monoclinic ordered W0.5Mo0.5Pt (Pm, monoclinic), uniaxial [001] strain of +3% by PBE → density of states within about 0.2 eV of the Fermi level 0.781 states/eV per atom
tetragonal intermetallic CaMnBi2 (P4/nmm, tetragonal), -3% equibiaxial strain in (110), other strain components zero by PBEsol → density of states within about 0.2 eV of the Fermi level 0.389 states/eV per atom, largest spin moment on one atom 3.523 μB, energy relative to the unstrained cell 17.93 meV/atom, mean in-plane stress, positive in tension -3.710 GPa; vs expt.: unstrained CaMnBi2 (P4/nmm): ordered moment = 3.73 μB (for Mn, 10 K, neutron powder diffraction)
rock-salt GeC (Fm-3m), +1.5% biaxial strain in the (001) plane by LDA → density of states within about 0.2 eV of the Fermi level 0.437 states/eV per atom, mean Fermi velocity 6.861 10⁵ m/s, energy relative to the unstrained cell 4.561 meV/atom, mean in-plane stress, positive in tension 4.817 GPa
InSn (C222) by PBEsol → density of states within about 0.2 eV of the Fermi level 0.496 states/eV per atom
cubic gold sulfide (Au8S) (F-43m, cubic), 2 GPa by LDA → density of states within about 0.2 eV of the Fermi level 0.144 states/eV per atom
rhombohedral intermetallic TiMoCo3Al3 (R-3m, rhombohedral) by SCAN → density of states within about 0.2 eV of the Fermi level 0.569 states/eV per atom, spin polarisation near the Fermi level -14.38 %, largest spin moment on one atom 1.658 μB
Mn2PtNi (Pmmm), +1.5% biaxial strain in the (001) plane by PW91 (remark: doubtful) → density of states within about 0.2 eV of the Fermi level 1.323 states/eV per atom, mean Fermi velocity 2.147 10⁵ m/s
L11 CuNi by PBEsol (remark: doubtful) → density of states within about 0.2 eV of the Fermi level 0.842 states/eV per atom, spin polarisation near the Fermi level -28.69 %
monoclinic iron nickel boride (Fe3NiB4) (Cm, monoclinic), uniaxial [100] strain of -1% by PBE → density of states within about 0.2 eV of the Fermi level 0.623 states/eV per atom, spin polarisation near the Fermi level -19.42 %, largest spin moment on one atom 1.051 μB, energy relative to the unstrained cell 0.625 meV/atom, uniaxial stress, positive in tension -2.567 GPa
ZrNbSi2 (Pmmm), at 7.5 GPa by PBE → density of states within about 0.2 eV of the Fermi level 0.551 states/eV per atom
cubic intermetallic TiMoCo4 (F-43m, cubic) by PBE → density of states within about 0.2 eV of the Fermi level 1.738 states/eV per atom
tetragonal intermetallic TiVCd (I4mm, tetragonal) by PBEsol → density of states within about 0.2 eV of the Fermi level 1.026 states/eV per atom, mean Fermi velocity 2.493 10⁵ m/s
monoclinic intermetallic CuZr (Cm, monoclinic), +3% equibiaxial strain in (010), other strain components zero by r2SCAN → density of states within about 0.2 eV of the Fermi level 0.950 states/eV per atom
Ba2FeNbO6 (P4/mmm), -0.8% biaxial strain in the (110) plane by LAK → density of states within about 0.2 eV of the Fermi level 0.091 states/eV per atom, spin polarisation near the Fermi level -29.05 %, largest spin moment on one atom 4.090 μB
Mo2IrCo (P3m1), +1% biaxial strain in the (0001) plane, other dimensions held by PBEsol → density of states within about 0.2 eV of the Fermi level 0.993 states/eV per atom, mean Fermi velocity 3.415 10⁵ m/s, spin polarisation near the Fermi level -18.89 %, largest spin moment on one atom 0.767 μB, energy relative to the unstrained cell 5.467 meV/atom, mean in-plane stress, positive in tension 6.455 GPa
tetragonal yttrium iron boride (YFe2B2) (I4/mmm, tetragonal) by r2SCAN → density of states within about 0.2 eV of the Fermi level 0.492 states/eV per atom, spin polarisation near the Fermi level -44.28 %, largest spin moment on one atom 1.090 μB